DFT results

1. Zn2Cd2SeTe3 in No. 160, superlattice with 2/2 periodicity: HSE06 calculated electronic band gap 1.52 eV
2. Co2CuSn in No. 38: PBEsol+DMFT largest screened d-shell local moment in the paramagnetic phase 0.569 μB, highest instantaneous on-site magnetic moment of the d electrons 1.495 μB, m*/m_band 1.908
3. ZnHgAs2P2 in No. 160, superlattice with 2/2 periodicity: HSE06 DOS near E_F (about ±0.4 eV) 0.216 states/eV per atom
4. Sr3Ca3SeTeS4 in No. 5, superlattice with 2/2 periodicity: PET-OMat-S (machine-learned potential) bulk elastic modulus 46 GPa
5. NbWC2 in No. 26, superlattice with 4/4 periodicity: PET-OMat-S (machine-learned potential) atomic volume 11.1 Å³ per atom
6. YInN in No. 156, superlattice with 4/4 periodicity: PBEsol atomic volume 18.3 Å³ per atom
7. TaNbAu6Zn4 in No. 123, superlattice with 1/1 periodicity: MACE-MPA-0 (machine-learned potential) heat of formation -0.17 eV/atom
8. NaCuZrS3 in No. 63: r2SCAN a-axis length 3.704 Å, unit cell dimension b 12.92 Å, cell parameter along the c axis 9.778 Å, crystal density 3.888 g/cm³, nearest-neighbor distance averaged over all atoms 2.434 Å, average bond length from Na to its 6 closest atoms 2.989 Å [measured: a = 3.688, b = 12.838, c = 9.726 Å (single crystal, single-crystal X-ray diffraction, on the paper's own axes)]
9. wurtzite magnesium monoxide: PBEsol bulk elastic modulus 112 GPa [measured: MgO (phase not stated): bulk modulus 156 GPa (isothermal, Murnaghan fit to 94.1 GPa, diamond anvil compression)]
10. Ni3GaTe2, isolated sheet, bilayer, 180° twist, Te on top of Ni: LDA work function Φ 4.50 eV
11. hcp aluminium: LDA bulk elastic modulus 80 GPa [measured: Al (Fm-3m): bulk modulus 70 GPa]
12. Cd2In2BiSbSe2 in Pm, 2 + 2 superlattice: HSE12s calculated electronic band gap 0.00 eV
13. MgSnSe2 in P4/mmm, 1 + 1 superlattice: PET-OMat-S (machine-learned potential) atomic volume 24.8 Å³ per atom
14. InSb2Te4, isolated sheet, bilayer, 180° twist, Te above subsurface Te: optPBE-vdW work function Φ 4.92 eV
15. L11 PtAg in R-3m: MS2 atomic volume 15.6 Å³ per atom
16. CuBSeS in No. 24, superlattice with 1/1 periodicity: PBEsol bulk elastic modulus 113 GPa